DFT results

Q: What does PET-OMAD-S+D3(BJ) (machine-learned potential) give for Cd2Mg2SeTe3 in Fmm2?
A: The lowest zone-center optical phonon frequency (negative if imaginary) is 33.07 cm⁻¹.

Task: estimate the PBE result for AlGa2InP4 in R3m.
Answer: calculated VBM–CBM gap 0.90 eV

Q: What does PBEsol give for Hf3MoN4 in R-3m (at 1.5 GPa)?
A: The mean density of states in a window of roughly ±0.2 eV centred on E_F is 0.405 states/eV per atom.

Task: estimate the SevenNet-l3i5 (machine-learned potential) result for tetragonal HfO2.
Answer: volume per atom 11.3 Å³ per atom
Experimentally, HfO2 (P21/c) has a volume of 11.53 Å³/atom (diffraction).

Q: What does rev-vdW-DF2 give for In2SeS in P-6m2 (+2% biaxial strain in the (0001) plane, other dimensions held)?
A: The strain-induced change in total energy is 5.915 meV atom⁻¹ and the avg. in-plane stress (+ = tension) is 1.627 GPa.

Q: What does r2SCAN give for WSe3 in Imma (remark: doubtful: it includes the strain energy of another functional's geometry)?
A: The formation energy is -0.10 eV atom⁻¹.

Q: What does LDA give for Pb5SSeTe3 in I4mm?
A: The calculated VBM–CBM gap is 0.22 eV.

Task: estimate the GFN1-xTB (tight binding) result for AlB5N5P in Cm.
Answer: calculated VBM–CBM gap 0.17 eV

Task: estimate the PET-MAD-S 1.6 (machine-learned potential) result for Pb2SbTaO6 in Fm-3m.
Answer: volume per atom 14.7 Å³ per atom

Task: estimate the r2SCAN result for CoNi2Al2 in I4/mmm (remark: doubtful: it includes the strain energy of another functional's geometry).
Answer: formation energy -0.49 eV atom⁻¹

Task: estimate the PET-MAD-S 1.6 (machine-learned potential) result for Cu2S in I41/amd (+1.5% biaxial strain in the (001) plane).
Answer: strain-induced change in total energy 1.775 meV atom⁻¹ and avg. in-plane stress (+ = tension) 1.250 GPa

Q: What does HSE06@PBE give for hexagonal GeSb4Te7 (+6.75% shear strain between [11-20] and [0001]) (remark: doubtful: the step to a band edge, which was taken from another method's bands, may not hold here)?
A: The calculated VBM–CBM gap is 0.20 eV.
Measurements on GeSb4Te7 (amorphous) find an optical gap of 0.5 eV (film, optical transmission).

Q: What does PBE give for Ga5Mn6Si2 in P-62m?
A: The formation energy is 0.09 eV atom⁻¹.

Q: What does GFN1-xTB (tight binding) give for Sn2Si3 in C2/m (+1.2% shear strain between [001] and [010])?
A: The strain-induced change in total energy is 0.343 meV atom⁻¹ and the shear stress component is 0.369 GPa.

Q: What does LAK give for TiHfPb2O6 in R3m?
A: The harmonic mean of the directional hole effective masses is 0.701 m0.

Task: estimate the PBEsol result for a free-standing 2D crystal of MgC12 (remark: doubtful: differences from other cells or methods may come from unequal k-meshes, smearings or other settings; without LO-TO splitting).
Answer: highest Γ-point phonon frequency 1567 cm⁻¹

Task: estimate the PBE result for Eu2GaAl3 in R-3m (-1.5% biaxial strain in the (0001) plane) (remark: doubtful).
Answer: mean density of states in a window of roughly ±0.2 eV centred on E_F 1.100 states/eV per atom and electron spin polarization in an energy window around E_F 62.68 %

Q: What does SevenNet-l3i5 (machine-learned potential) give for Ga2AlAs3 in Imm2 (-1% biaxial strain in the (001) plane) (remark: without LO-TO splitting)?
A: The highest Γ-point phonon frequency is 332 cm⁻¹.

Q: What does PBEsol give for BHfN2Cl in I-4m2?
A: The ρ is 6.344 g/cm3, the avg. NN distance r_NN is 1.782 angstrom, the cell parameter a is 3.887 angstrom, the lattice parameter c is 8.757 angstrom and the mean Hf-site bond distance (CN = 4) is 2.118 angstrom.

Task: estimate the PET-OMat-S (machine-learned potential) result for La3BaSb3S in P-6m2.
Answer: elastic tensor component C11 45.49 GPa, elastic tensor component C12 55.75 GPa, elastic tensor component C13 13.26 GPa, elastic tensor component C33 85.51 GPa and elastic tensor component C44 14.12 GPa

Task: estimate the GFN1-xTB (tight binding) result for ordered Ge0.5Si2.5N4 in I-4 (+0.8% biaxial strain in the (001) plane).
Answer: volume per atom 10.7 Å³ per atom

Q: What does PBE+U give for TiCo2Ca3O8 in P21?
A: The volume per atom is 12.1 Å³ per atom.

Task: estimate the PBEsol result for Ni2NbZr in Pm.
Answer: mean density of states in a window of roughly ±0.2 eV centred on E_F 1.100 states/eV per atom and average band velocity magnitude at E_F 1.890 10⁵ m/s

Task: estimate the LDA result for Sn2MoS6 in R-3 (remark: doubtful: the reference from which the result counts may be unsound).
Answer: formation energy -0.60 eV atom⁻¹

Task: estimate the GW (G0W0 from PBE) result for Al3Ga2P2As3 in Imm2.
Answer: calculated E_g (direct) 2.110 eV

Task: estimate the revPBE result for AlBaSiH in P3m1.
Answer: calculated E_g (direct) 1.190 eV

Task: estimate the PBEsol result for NiCoFe2 in P4/mmm (-0.5% biaxial strain in the (100) plane).
Answer: volume per atom 11.0 Å³ per atom

Task: estimate the PBE+rVV10L result for MoWSe2Te2 in P-6m2 (+1.5% uniaxial strain along [1-100]) (remark: doubtful).
Answer: harmonic mean of the directional hole effective masses 0.876 m0

Task: estimate the PBE+D3(BJ) result for PbGeAs2 in R3m.
Answer: volume per atom 29.8 Å³ per atom

Q: What does PET-OMat-S (machine-learned potential) give for ordered Cd0.5Mg0.5S in P3m1?
A: The volume per atom is 24.6 Å³ per atom.

Q: What does MACE-MPA-0 (machine-learned potential) give for Lu2Si2O7 in Fd-3m?
A: The bulk modulus B is 224 GPa.

Q: What does PBEsol give for Cd3SeTe2 in Cm (remark: doubtful: the differences between the cells may be largely numerical noise or rounding)?
A: The conduction-band effective mass is 0.05 m0.